Simulation summary

Formula & Space group & Theory & Result & experiment \\
\hline
Pd$_7$Zr & I4/mmm & r²SCAN & average volume per atom 15.5 Å³ per atom & - \\
Cr$_2$MoO$_8$ & Cmm2 & HSE & calculated direct band gap 2.60 eV & - \\
Mg$_2$PdPt & Fm-3m & r²SCAN & small-sphere absorption in water over the 400–700 nm range 26 μm²/μm³; small-sphere absorption in water over the 700–1350 nm range 3.6 μm²/μm³ & - \\
VAt2Cl & Cmcm & r2SCAN+rVV10 & average volume per atom 33.0 Å³ per atom & - \\
sodium metaphosphate & P-1 & r²SCAN & electron effective mass along [100] 0.50 mₑ; electron mass 11° off the [01−1] direction 0.54 mₑ; electron mass 11° off the [011] direction 0.58 mₑ & - \\
AsTaZr & I4/mmm & r²SCAN & magnitude of e²qQ/h at the Ta site 1977 MHz; position of the highest-frequency peak in the tantalum NQR spectrum 422 MHz; V$_{zz}$(As) 0.40 ×10²¹ V/m²; asymmetry parameter η of the As EFG tensor 0.00; magnitude of e²qQ/h at the As site 3.02 MHz; position of the highest-frequency peak in the arsenic NQR spectrum 1.51 MHz & - \\
FeZn & Pmma & r²SCAN & ⟨V$_{Bader}$⟩(Fe) 12.4 Å3; ⟨V$_{Bader}$⟩(Zn) 12.8 Å3 & - \\
La5Ga2Ge5 & C2/m & r²SCAN & E$_{form}$ -0.85 eV per atom & - \\
Ca$_2$Ge$_2$InLi & Pnma & r²SCAN & average volume per atom 22.4 Å³ per atom & volume = 22.66 Å³/atom (223 K, diffraction) \\
C$_{16}$H$_{24}$O$_6$ & P-1 & r2SCAN+rVV10 shifted to the HSE06 gap & n(0) 1.65; clamped-ion dielectric permittivity ε(∞) 2.73; 589 nm refractive index 1.68; Δn (long-wavelength limit) 0.251; birefringence at 589 nm 0.290; Abbe number V$_d$ 32 & - \\
H$_9$Rb$_2$Tc & P-62m & r²SCAN & avg. Bader charge (Rb) 0.84 e; avg. Bader charge (Tc) 0.99 e; avg. Bader charge (H) -0.30 e & - \\
AlCoTi & P-62m & r²SCAN & fractional change in magnetic moment per fractional change in volume 4.34; B 147 GPa & - \\
MnSb2O6Se & C2/c & r2SCAN+U & abs(m$_{spin}$) on Mn (SOC) 4.11 Bohr magnetons & - \\
Au$_3$Bi$_2$Sb & Cmcm & r2SCAN+rVV10 & Au 5d orbital occupancy per atom 9.6; mean energy of the filled gold 5d states measured from the Fermi level -5.03 eV; Bi 6s orbital occupancy per atom 1.9; mean energy of the filled bismuth 6s states measured from the Fermi level -11.09 eV; Bi 6p orbital occupancy per atom 3.2; mean energy of the filled bismuth 6p states measured from the Fermi level -3.34 eV & - \\
ordered SnSe$_{1.5}$S$_{0.5}$ & P-1 & r2SCAN + spin-orbit coupling & spin splitting of the valence band 0.00 meV; linear-in-k valence-band spin-splitting parameter 0.00 eV Å; spin splitting Δ$_{CB}$ 0.00 meV; CB spin-splitting coefficient α 0.00 eV Å & - \\
Cu$_2$HfZn$_2$ & Pmmn & r²SCAN & plasma energy 4.91 eV; root-mean-square Fermi velocity 5.75 ×10⁵ m/s; product of electrical resistivity ρ and carrier mean free path λ 12.5 ×10⁻¹⁶ Ω m²; smallest principal plasma frequency 3.37 eV; ħω_p (max) 6.13 eV; resistivity scaling figure of merit ρλ for the best axis 8.41 ×10⁻¹⁶ Ω m² & - \\
Ca$_2$Ga$_3$Pt$_4$Sc & P-4m2 & r²SCAN & real dielectric function ε$_1$(633 nm) -6.0; absorptive part ε$_2$ of the complex permittivity for 633 nm light 15 & - \\
Rb3CePu2Se6 & C2/m & r2SCAN+rVV10 & m$_e$* along b 11 mₑ; effective electron mass at 2° to the a direction 14 mₑ & - \\
SmFeGe2O7 & P21/c & r2SCAN+U & non-4f contribution to the total magnetic moment 0.00 μB per formula unit & - \\
CuGa3P2Se2 & P-4m2 & r²SCAN & E(VB) − E(VB−1) 0.00 eV & - \\
Na$_3$S$_8$Tm$_3$Zr & R-3m & r2SCAN shifted to the HSE06 gap & n(0) 2.29; clamped-ion dielectric permittivity ε(∞) 5.22; 589 nm refractive index 2.43; Δn (long-wavelength limit) 0.171; birefringence at 589 nm 0.227; Abbe number V$_d$ 11 & - \\
rubidium hydrosulfide & P2$_1$/m & r2SCAN+rVV10 & ⟨V$_{Bader}$⟩(Rb) 29.3 Å3; ⟨V$_{Bader}$⟩(H) 7.8 Å3; ⟨V$_{Bader}$⟩(S) 39.0 Å3 & - \\
CuMgZr$_2$ & P4mm & r²SCAN & calculated band gap 0.00 eV & - \\
marcasite-type ruthenium dinitride & - & r²SCAN & ruthenium 4d density of states at the Fermi energy per eV per ruthenium atom 0.64; nitrogen 2p density of states at the Fermi energy per eV per nitrogen atom 0.17 & - \\